Calculated properties

YAgS2 [#5] by PBEsol -> energy of formation -1.37 eV per atom
Ca2CoO3 [P-3m1] by optB88-vdW -> largest spin moment on one atom 2.541 μB
Sr4GeTe5 [#139] by PBEsol -> elastic constant C13 9.75 GPa, elastic constant C33 92.39 GPa, elastic constant C44 13.65 GPa, Poisson's ratio (Hill average) 0.251, longitudinal speed of sound in a polycrystal 3.629 km/s, transverse speed of sound in a polycrystal 2.092 km/s
gold(I) iodide [#67] by DD-RSH-CAM -> calculated smallest direct gap 3.382 eV
CaCoPH [R-3m] by r2SCAN -> energy of formation -0.64 eV per atom
LaTaO4 [I41/a] by HSE06 (remark: without LO-TO splitting) -> top optical phonon 841 cm⁻¹ [expt.: LaTaO4 (P21/c): highest zone-centre phonon 832 cm⁻¹ (polycrystal, 97.5% dense, infrared reflectivity fit)]
GdGa3O6 [#146] by r2SCAN -> largest spin moment on one atom 6.898 μB
Mg2HgZn2Te5 [R3m], at 1 GPa by r2SCAN+SOC -> calculated band gap 0.86 eV
GaAlP2 [#156], uniaxially strained by +1% along [11-20] by r2SCAN -> lattice constant a 3.852 Å, lattice constant c 6.335 Å, density 3.215 g/cm³, mean distance to the nearest neighbour 2.363 Å, shortest distance from Ga to its first shell of neighbours 2.365 Å, longest distance from Ga to its first shell of neighbours 2.373 Å
PdAuIn2 [#123], at the lattice parameters of PdNiIn2 by HISS -> calculated band gap 0.00 eV
Mg5CdS2Se4 [#1] by PBEsol -> lowest optical phonon at the zone centre (negative if imaginary) 49.00 cm⁻¹
Ba2LaRuO6 [#148], uniaxially strained by -2% along [11-20] by PBEsol (remark: not the ground state) -> volume 15.3 Å³ per atom [expt.: unstrained Ba2LaRuO6 (P-1): volume 15.59 Å³/atom (diffraction)]
Zr3MnO [#221] by r2SCAN -> density of states within about 0.2 eV of the Fermi level 0.715 states/eV per atom, spin polarisation near the Fermi level -31.68 %, largest spin moment on one atom 4.103 μB
Hf3VN4 [#187], at the lattice parameters of Hf3NbN4 by r2SCAN -> resistivity from phonons at 300 K (in the basal plane) 185.2 μΩ cm, resistivity from phonons at 300 K (along c) 80.99 μΩ cm, electron-phonon coupling constant λ 1.091, electrons' mean free path at 300 K 1.572 nm
ZrTaRu [#107] by AM05 -> resistivity times mean free path, ρλ (in the basal plane) 12.52 10⁻¹⁶ Ω m², resistivity times mean free path, ρλ (along c) 24.33 10⁻¹⁶ Ω m²
KGeSb [#156] by MACE-MPA-0 (machine-learned potential) -> elastic constant C44 12.43 GPa, Poisson's ratio (Hill average) 0.299, longitudinal speed of sound in a polycrystal 3.375 km/s, transverse speed of sound in a polycrystal 1.807 km/s, elastic Debye temperature 189.0 K